Simulation summary

At the HSE06@PBE level, O7 Ta1 Y3 (Cmcm) (+2% biaxial strain in the (001) plane) shows a theoretical minimum direct energy gap of 5.418 eV.

According to DFT (PBE), Ge1 Sc4 Te7 (P-3m1) (+1.6% biaxial strain in the (0001) plane) has a theoretical minimum direct energy gap of 0.959 eV.

At the DFT (r2SCAN) level, O1 Zn1 (P63mc) shows a theoretical minimum direct energy gap of 1.147 eV. As measured, O1 Zn1 (wurtzite, P63mc) has a band gap of 3.37 eV.

According to PBE0, Al3 As2 P1 (I-4m2) has a theoretical minimum direct energy gap of 3.237 eV.

At the GW (G0W0 from PBE) level, ordered Hf0.5Ti0.5O2 (P-4m2) (on the lattice of HfSnO4) shows a theoretical minimum direct energy gap of 3.755 eV.

According to GW (G0W0 from PBE), rutile TiO2 (P42/mnm) (+3% shear strain between [001] and [100]) has a theoretical minimum direct energy gap of 3.189 eV. Experimentally, unstrained TiO2 (rutile, P42/mnm) has a smallest direct gap of 3.2 eV.

According to AM05, barium monoferrite (BaFe2S4) has a theoretical minimum direct energy gap of 0.668 eV.

At the DFT (r2SCAN) level, Mg2 Pb1 Se1 Te2 (Imm2) shows a theoretical minimum direct energy gap of 1.944 eV.

According to GW (G0W0 from PBE), Mg1 Na1 Sb1 (P4/nmm) has a theoretical minimum direct energy gap of 1.862 eV.

At the GW (G0W0 from PBEsol) level, Hf2 O8 Si1 Ti1 (I-4m2) (+3.6% shear strain between [110] and [001]) shows a theoretical minimum direct energy gap of 6.185 eV.

According to HSE06@PBE, ordered Cd0.5Zn0.5S0.5Se0.5 (R3m) (-0.5% biaxial strain in the (0001) plane) has a theoretical minimum direct energy gap of 1.512 eV. In experiments on Cd0.5Zn0.5S0.5Se0.5 (wurtzite, P63mc), the band gap is 2.45 eV (film, 300 K, optical transmission).

At the hybrid DFT (HSE06) level, S8 Sn3 Ti1 (R-3m) shows a theoretical minimum direct energy gap of 1.370 eV.

According to HSE06@PBE, Mg1 O6 Sn5 (Pm) has a theoretical minimum direct energy gap of 2.498 eV.

According to hybrid DFT (HSE06), phenacite-type Ge3N4 (+2.4% biaxial strain in the (0001) plane) has a theoretical minimum direct energy gap of 2.900 eV.

According to HSE06@PBE, La2 S1 Se2 (P-6m2) (-1% biaxial strain in the (10-10) plane) has a theoretical minimum direct energy gap of 2.615 eV.

At the DFT (r2SCAN) level, Ga2 O3 (P-3m1) shows a theoretical minimum direct energy gap of 2.958 eV. As measured, Ga2 O3 (β, C2/m) has a smallest direct gap of 4.9 eV (ARPES).

According to HSE06@PBE, β-Zr2N2S (+3% uniaxial strain along [1-100]) has a theoretical minimum direct energy gap of 2.779 eV.

According to HSE06@PBE, ZrCl4 (P2/c) (-1.2% biaxial strain in the (001) plane) has a theoretical minimum direct energy gap of 5.183 eV.

At the GLLB-SC level, Si3Ge5 (P-43m) (-1% biaxial strain in the (001) plane) shows a theoretical minimum direct energy gap of 0.697 eV.

At the SCAN level, Mo1 Si6 W2 (C222) (+1.5% shear strain between [001] and [010]) (remark: doubtful: the gap is so narrow that the bands may be crossed or inverted) shows a theoretical minimum direct energy gap of 0.734 eV.

According to DFT (LDA), O3 Tl1 Y1 (R32) has a theoretical minimum direct energy gap of 1.341 eV.

According to RPBE, O4 Se1 Zn1 (Cmcm) has a theoretical minimum direct energy gap of 1.677 eV.

According to r2SCAN+D3(BJ), Ruddlesden-Popper Sr2SnO4 (I4/mmm) (-2.4% biaxial strain in the (100) plane) has a theoretical minimum direct energy gap of 4.316 eV. Experimentally, unstrained Sr2SnO4 (Cmce) has an optical gap of 4.6 eV (roughly, at an unstated temperature, by optical absorption).

According to DFT (PBE), NbNO (I41md) (at 8 GPa) has a theoretical minimum direct energy gap of 1.470 eV. As measured, NbNO (P21/c) has a band gap of 2.1 eV (film).

According to DFT (LDA), beta-SnS (Cmcm) (+0.8% uniaxial strain along [001]) (remark: doubtful) has a theoretical minimum direct energy gap of 0.881 eV. Experimentally, unstrained SnS (orthorhombic puckered-layer (Pmcn), Pnma) has a smallest direct gap of 1.28 eV (300 K, polarized reflection/transmission).

At the DFT (LDA) level, As2 Ga3 P1 (P3m1) (P3m1 order with 33% unlike pairs) shows a theoretical minimum direct energy gap of 0.698 eV.

At the GW (G0W0 from PBE) level, ordered Ge0.75Si0.25 (P-6m2) (remark: doubtful: the step to a band edge, which was taken from another method's bands, may not hold here) shows a theoretical minimum direct energy gap of 0.831 eV.

According to HSE06@PBE, Ba1 O8 P2 Sn1 (P-3m1) has a theoretical minimum direct energy gap of 5.674 eV. In experiments on Ba1 O8 P2 Sn1 (C2/m), the optical gap is 3.65 eV (UV absorption edge, UV-Vis absorption).

According to TPSS, Al2AsSb (R3m) (+1% biaxial strain in the (11-20) plane) has a theoretical minimum direct energy gap of 0.515 eV.

According to DFT (PBEsol), rock-salt CdS (Fm-3m) (remark: doubtful: the gap is so narrow that the bands may be crossed or inverted) has a theoretical minimum direct energy gap of 1.433 eV. In the lab, CdS (P63mc) shows a band gap of 2.58 eV (at 1.3 K).

At the PW91 level, Mo1 O9 W2 (Cmmm) (+2.25% shear strain between [100] and [010]) shows a theoretical minimum direct energy gap of 0.440 eV.

According to HSEsol, 2H-CuGaO2 (P63/mmc) has a theoretical minimum direct energy gap of 3.760 eV. Experimentally, CuGaO2 (Pna21) has a band gap of 1.47 eV (powder, diffuse reflectance absorption edge).